At the r²SCAN level, La4RhAg2In (R-3m) ((0001) plane strained biaxially by +3%) shows a cell volume per atom of 28 Å³ per atom. According to HISS, W3Au (Pm-3n) (+1.6% axial strain in the [111] direction) has a cell volume per atom of 16 Å³ per atom. At the HSE level, indium mononitride (R3m) shows a calculated band gap of 0.5 eV. When InN (P63mc) is measured, the band gap is 0.7 eV (300 K, direct). According to rev-vdW-DF2, LiH3NBr (P21) (remark: doubtful) has an orientationally averaged effective hole mass (harmonic average) of 1.466 m_0. At the r²SCAN level, BaSrBi2O6 (Cm) shows a strong optical absorption onset E_onset at 10 μm⁻¹ of 1.299 eV, a power reflection coefficient at 589 nm of 10.06 %, an optical constant n at 589 nm of 1.587, an imaginary part of the refractive index at 589 nm of 0.604, an optical constant n at 193 nm of 2.147 and an imaginary part of the refractive index at 193 nm of 1.147. At the DSH level, C6H22Cl4N2Sn (P-1) shows a calculated minimum vertical band gap of 7.706 eV. At the TASK level, YScCu2O4 (P-3m1) ((0001) plane strained biaxially by -2.4%) shows an electron effective mass m* of 0.96 m_0. At the PET-OMat-S (machine-learned potential) level, Sc2Ga4AlInO12 (C2) (-1% axial strain in the [100] direction) shows a strain energy of 0.584 meV atom⁻¹ and a uniaxial stress (tension positive) of -1.598 GPa. According to r²SCAN, rock-salt indium monophosphide (at p = 1 GPa) has a stiffness matrix element C44 of 34.16 GPa, a ν_VRH of 0.294, a v_L (polycrystal) of 4.982 km s⁻¹, a S-wave velocity of the polycrystalline material of 2.691 km s⁻¹ and a θ_D from the mean sound velocity of 326.7 K. In the lab, InP (F-43m) at ambient pressure shows a Poisson's ratio of 0.36, a longitudinal speed of sound of 5.13 km/s and a transverse speed of sound of 3.1 km/s. In the lab, InP (sphalerite, F-43m) at ambient pressure shows a Debye temperature of 424 K (200 K, calorimetric, from heat capacity at the stated temperature). At the r²SCAN level, cotunnite hafnium(IV) oxide (Pnma) ((001) plane strained biaxially by -3%) shows a cell volume per atom of 9 Å³ per atom. When unstrained HfO2 (P21/c) is measured, the volume is 11.53 Å³/atom (diffraction). At the SevenNet-l3i5 (machine-learned potential) level, ordered Al4.5Ga1.5N (P-3m1) shows a polycrystalline shear modulus in the Voigt-Reuss-Hill approximation of 18.22 GPa, a Young's modulus (Voigt–Reuss–Hill average) of 49.67 GPa, a stiffness matrix element C11 of 91.45 GPa, a stiffness matrix element C12 of 54.66 GPa, a stiffness matrix element C13 of 45.02 GPa and a stiffness matrix element C33 of 75.88 GPa. According to GGA-PBEsol, B2PAs (R3m) ((10-10) plane strained biaxially by -1.2%) has an electron effective mass m* of 0.30 m_0. At the HSE level, CaHgGe (Pnma) shows a density of electronic states g(E) within roughly 0.4 eV on either side of the Fermi level of 0.166 states/eV per atom. According to GGA-PBEsol, IrNi8 (I4/mmm) has a density of electronic states g(E) within roughly 0.2 eV on either side of the Fermi level of 1.510 states/eV per atom, a near-E_F spin polarization of -57.55 %, a polycrystalline shear modulus in the Voigt-Reuss-Hill approximation of 110.2 GPa, a Young's modulus (Voigt–Reuss–Hill average) of 286.9 GPa, a stiffness matrix element C11 of 419.9 GPa and a stiffness matrix element C12 of 111.9 GPa. At the r2SCAN+rVV10 level, tetragonal bismuth iron oxide shows a cell volume per atom of 13 Å³ per atom. In experiments on BiFeO3 (R3c), the volume is 12.48 Å³/atom (diffraction). According to GGA-PBEsol, Ba2HfFeO6 (Fm-3m) has a cell volume per atom of 13 Å³ per atom. According to WC, ZnNiO2 (R3m) (spins parallel) has a cell volume per atom of 11 Å³ per atom. At the HSE level, Ba2RhAu (R3m) (remark: doubtful) shows an avg. Fermi velocity v_F of 3.149 10⁵ m/s. At the HSE level, Cu3AsS4 (I-42m) (remark: doubtful: it includes the strain energy of another functional's geometry) shows a formation energy of -0.3 eV/atom. Experimentally, Cu3AsS4 (Pmn21) has a formation enthalpy of -172.2 kJ/mol (powder, 298 K, EMF). According to r²SCAN, W2MoCo2Si4 (P3m1) has a crystallographic density D_x of 8.662 g/cm3, an average nearest-neighbour interatomic distance of 2.383 Å, a cell length a of 3.910 Å, a cell length c of 10.05 Å and an average distance from the Mo site to its 8 nearest neighbors of 2.532 Å. At the GGA-PBEsol level, Ba3La4O9 (R3) shows a formation energy of -3.1 eV/atom. At the MACE-MPA-0+D3(BJ) (machine-learned potential) level, K2MnS2 (Ibam) (+1.5% axial strain in the [100] direction) shows a strain energy of 0.362 meV atom⁻¹ and a uniaxial stress (tension positive) of 0.297 GPa. According to GGA-PBEsol, zinc-blende GaN (F-43m) (-1.6% uniaxial strain along [110]) has a calculated band gap of 1.7 eV. Measurements on unstrained GaN (zincblende, F-43m) find a band gap of 3.3 eV (0 K). At the r2SCAN+D3(BJ) level, HgVS2 (Pmc21) (magnetic ordering: ferromagnetic) (remark: doubtful: it includes the strain energy of another functional's geometry) shows a formation energy of -0.8 eV/atom. At the PET-OMat-S+D3(BJ) (machine-learned potential) level, Cd5ZnS5Se (Cm) shows a lowest zone-centre optic mode frequency (negative when imaginary) of 36.25 cm⁻¹. At the HSE level, Ir3Zn4 (R-3m) shows a stiffness matrix element C33 of 254.3 GPa, a stiffness matrix element C44 of 35.24 GPa, a ν_VRH of 0.368, a v_L (polycrystal) of 4.219 km s⁻¹, a S-wave velocity of the polycrystalline material of 1.930 km s⁻¹ and a θ_D from the mean sound velocity of 262.8 K. According to LAK, delafossite copper aluminum dioxide (R-3m) (-1% axial strain in the [0001] direction) has a strain energy of 1.909 meV atom⁻¹ and a uniaxial stress (tension positive) of -5.498 GPa. At the G0W0+BSE level, (pentafluorophenyl)silver(I) (Cmcm) ([001]–[100] shear strain: +3.38%) (remark: doubtful: the k-points may have missed a band edge, or a crossing of bands) shows a ground-state direct-exciton binding energy of 1.351 eV. At the r²SCAN level, In5GaP6 (P3m1) (+1% biaxial strain in the (0001) plane) shows a strain energy of 2.112 meV atom⁻¹ and an average in-plane stress (tensile positive) of 1.424 GPa. According to r²SCAN, magnesium orthogermanate (I-42d) (+3% (001) biaxial strain, out-of-plane dimension fixed) has a strain energy of 14.17 meV atom⁻¹ and an average in-plane stress (tensile positive) of 6.557 GPa. According to MS-B86bl, Hf6Bi2As (P-62m) (fixed Hf6Sb2As cell) has a density of electronic states g(E) within roughly 0.2 eV on either side of the Fermi level of 0.670 states/eV per atom. According to GGA-PBEsol, cubic BaFeO3 (Pm-3m) (+2.4% uniaxial strain along [111], other dimensions held) has a density of electronic states g(E) within roughly 0.2 eV on either side of the Fermi level of 0.233 states/eV per atom, a near-E_F spin polarization of -17.78 %, a largest single-site spin moment (m_max) of 2.869 μ_B, a strain energy of 6.221 meV atom⁻¹ and a uniaxial stress (tension positive) of 7.191 GPa.